Computed values

Na3VO4 [I-42m], neutral V vacancy, 32-atom cell by r2SCAN -> total spin moment ms of the cell 1 μB, highest spin magnetic moment among all atomic sites 0.191 μB
GaAl3N4 [No. 156], C_N defect (site 4 of 4), biaxial ε∥ = +3% on (0001), 25% C by PBEsol (remark: doubtful) -> total spin moment ms of the cell 0.234 μB, highest spin magnetic moment among all atomic sites 0.133 μB
(001) Au3Cd2 surface [No. 12], 4.7 Å thick by PBEsol -> γ_surf 0.88 J m-2
AgCrTiS4 [Imma] by r2SCAN -> total magnetic moment per atom 0.43 μ_B/atom
hexagonal close-packed Ni, Pt_Ni defect, 2.78% Pt doping by vdW-DF-C09 -> D(E) averaged from about 0.4 eV below to about 0.4 eV above EF 1.647 states/eV per atom, near-EF spin polarization -67.27 %, total spin moment ms of the cell 22.23 μB, highest spin magnetic moment among all atomic sites 0.639 μB
(11-20) CsCd4P3 surface [No. 166], 6.5 Å thick by r2SCAN -> IP 4.21 eV
Ge2SiN4 [No. 11] by LDA (remark: doubtful: it includes the strain energy of another functional's geometry) -> ΔEf -0.81 eV/atom
(110) SrZn2Ag surface [No. 123], 9.7 Å thick by RPBE -> D(E) averaged from about 0.2 eV below to about 0.2 eV above EF 0.557 states/eV per atom
Hf2Ti2AuZn [Cm] by PBEsol -> ΔEf -0.29 eV/atom
TiMoS4 [P-6m2], In substituting for Mo, 1 in 4 by PBE+D3(BJ) -> D(E) averaged from about 0.4 eV below to about 0.4 eV above EF 0.565 states/eV per atom
Fe2CoMn2 [No. 107], Va_Mn^{0} defect (next to 8 Fe), supercell size: 25 atoms, reference: pure elements by MACE-MPA-0 (machine-learned potential) -> E_form 1.71 eV
Ga3AlO6 [No. 146], In_Al defect, 1/4 substitution by PET-MAD-S 1.6 (machine-learned potential) -> substitutional energy 4.30 eV
antiferrodistortive SrTiO3 by PBE+U -> V/N 12.4 Å³/atom [lab value: volume = 11.84 Å³/atom (diffraction)]
SnGeSeTe [No. 6], 2D form, 1-layer slab by RPBE (remark: doubtful) -> electron affinity χ 3.24 eV
(110) TiNbGe4 surface [No. 22], 6.6 Å thick by PBE -> γ_surf 1.28 J m-2
Fe3Co2Ni [No. 65] by RPBE -> D(E) averaged from about 0.2 eV below to about 0.2 eV above EF 0.929 states/eV per atom, near-EF spin polarization -68.94 %, highest spin magnetic moment among all atomic sites 2.826 μB